DFT results

AlBN2 (Pc), +1.5% uniaxial strain along [001] by HSE06 hybrid DFT -> theoretical VBM–CBM gap 3.9 eV
BaSrHf2O6 (Imm2) by MACE-MPA-0 (machine-learned potential) -> ΔEf -3.5 eV atom⁻¹
ordered Hf0.5Ti0.5Ir (No. 74) by DFT (PBEsol) -> ΔEf -0.8 eV atom⁻¹
Sr2ZnSbBi (No. 36) by r2SCAN+D3(BJ) (remark: doubtful: it includes the strain energy of another functional's geometry) -> ΔEf -0.9 eV atom⁻¹
VPb2Cl6 (C2/m) by rVV10 -> harmonic average of the effective mass of holes over crystal directions 2.200 m0, shear modulus (VRH average) 12.74 GPa, isotropic Young's modulus in the Voigt–Reuss–Hill (VRH) scheme 33.31 GPa, highest spin moment of any atom 2.536 μB, Poisson's ratio (Voigt–Reuss–Hill average) 0.307
LaH2I (No. 164), +1.8% shear deformation between [11-20] and [0001] by HSE06+D3 -> theoretical VBM–CBM gap 3.0 eV
IrLiRb2O6 (No. 225) by r2SCAN meta-GGA -> crystal density 5.604 g/cc, mean nearest-neighbour distance 2.107 angstrom, a-axis length 8.205 angstrom, ⟨dNN⟩ (Li site, 6-fold coordination) 2.244 angstrom
Ga2InCd3P3Se3 (No. 8) by DFT (PBEsol) -> electron band mass 0.06 m0
AgSr2 (No. 58) by DFT (PBEsol) -> minimum optical phonon frequency ω_min at the Γ point (imaginary modes negative) 39.47 cm-1
RuAu3 (Pm-3m) by r2SCAN meta-GGA -> minimum optical phonon frequency ω_min at the Γ point (imaginary modes negative) 81.76 cm-1
magnesium silicon arsenide (MgSiAs2) (No. 33) by r2SCAN meta-GGA -> ΔEf -0.4 eV atom⁻¹
SnPbGe4 (Imm2) by r2SCAN meta-GGA -> volume 28 Å³/atom
scheelite-type BaWO4 (I41/a), -3% biaxial strain in the (001) plane, other dimensions held by SCAN -> theoretical smallest direct gap 5.296 eV
ilmenite-type MnMgO3 by DFT (PBEsol) (remark: not the ground state) -> ΔEf -2.2 eV atom⁻¹
ordered Rb0.5Cs0.25K0.25AgS (No. 12), +2% equibiaxial strain in (100) by DFT (PBEsol) -> ΔE vs. the undeformed cell 7.235 meV/atom, mean biaxial stress (tension positive) 2.116 GPa
RbCsS (No. 131) by PET-OMAD-S (machine-learned potential) -> volume 40 Å³/atom
W5Ta2 (No. 139) by r2SCAN-L -> N(E) within ~0.2 eV of EF 0.405 states/eV per atom
Al6As5Sb (No. 156), -1.5% equibiaxial strain in (0001) by r2SCAN meta-GGA -> volume 23 Å³/atom
InAsO2 (R-3m) by optB86b-vdW -> volume 15 Å³/atom
AlB2P2As (No. 119) by PET-OMat-S (machine-learned potential) -> elastic stiffness constant C44 97.61 GPa, Poisson's ratio (Voigt–Reuss–Hill average) 0.214, Vickers hardness (empirical model) 12.54 GPa, longitudinal sound speed in the polycrystalline material 8.246 km s⁻¹, transverse elastic wave velocity in the polycrystal 4.977 km s⁻¹, θD from the mean sound velocity 659.7 K
EuGe2-type barium silicide, +1.2% uniaxial deformation along [0001] by PET-OMat-S (machine-learned potential) -> minimum optical phonon frequency ω_min at the Γ point (imaginary modes negative) 137.1 cm-1
Al2NP (P3m1) by PET-MAD-S 1.6 (machine-learned potential) -> ΔEf -0.8 eV atom⁻¹
BeTlAlSe4 (I-4) by DFT (PBEsol) -> volume 24 Å³/atom
ordered HfSi0.5Ge0.5 (No. 31) by DFT (PBEsol) -> ΔEf -0.8 eV atom⁻¹
Pb4GeS3Se2 (I4mm) by DFT (PBEsol) -> minimum optical phonon frequency ω_min at the Γ point (imaginary modes negative) -90.00 cm-1
YLaGe2 (No. 38) by r2SCAN meta-GGA -> volume 25 Å³/atom
Rh9NbTa2 (No. 164) by BEEF-vdW -> N(E) within ~0.4 eV of EF 0.663 states/eV per atom
CoNi2Ga (P4/mmm), -3% uniaxial strain along [001], other dimensions held by PBEsol+SOC -> N(E) within ~0.2 eV of EF 1.220 states/eV per atom, highest spin moment of any atom 1.311 μB, largest magnitude of the atomic orbital moment μL 0.101 μB
ZnAg2SiO4 (No. 7) by DFT (PBEsol) -> volume 13 Å³/atom; vs experiment: volume = 12.98 Å³/atom (diffraction)
Ag2CuSr3As3 (No. 155), ε_biax = -3% in the (10-10) plane, all other strains zero by HSE12s -> theoretical VBM–CBM gap 0.0 eV
Cu2BaS2 (No. 164) by PBEsol+D3 -> volume 19 Å³/atom; vs experiment: Cu2BaS2 (Pnma): volume = 19.67 Å³/atom (diffraction)
Sc2O (No. 186), same cell size and shape as Sc2N by DFT (PBEsol) -> electrical resistivity at 300 K 115 μΩ cm